Within PBEsol+D3(BJ), HgZnF4 (100) [Cmmm, No. 65] (3.5 Å film) is found to have a surface energy of 0.75 J/m2. A neutral vacancy on the O sublattice (next to 1 Mg and 2 Si) in MgZnSi2O6 [R3, No. 146] (40-atom cell, from the pure elements) was studied in SevenNet-l3i5 (machine-learned potential), where its formation energy equals 6.85 eV. GaAl2As3 (100) [Imm2, No. 44] (6.0 Å film) was studied in HSE06, where its theoretical smallest direct gap equals 1.281 eV. A 2D sheet of BiInSe3 was studied in PBEsol, where its lattice constant a equals 4.029 Å and its height between the outermost atoms equals 6.644 Å. Within PBEsol, the (100) surface of TiNiGe2 [Pmn21] (7.7 Å film) is found to have a surface energy of 1.31 J/m2. Experiment gives NbFeSb (F-43m) a band gap of 0.41 eV (room-temperature FTIR reflectance). niobium iron antimonide half-Heusler was studied in PBE, where its theoretical widest gap near the Fermi level equals 0.538 eV and its theoretical gap between filled and empty levels equals 0.538 eV. Within LDA, the (110) surface of SrSi2 (strontium disilicide) [I41/amd, No. 141] (4.6 Å film) is found to have a mean distance to the nearest neighbour of 2.579 Å, a distance between the film's outermost nuclei of 3.318 Å and a shortest distance between two atoms of 2.283 Å. Within PBE, wurtzite indium(III) phosphide (11-20) (14.7 Å film) is found to have a mean distance to the nearest neighbour of 2.556 Å, a distance between the film's outermost nuclei of 13.02 Å and a shortest distance between two atoms of 2.514 Å.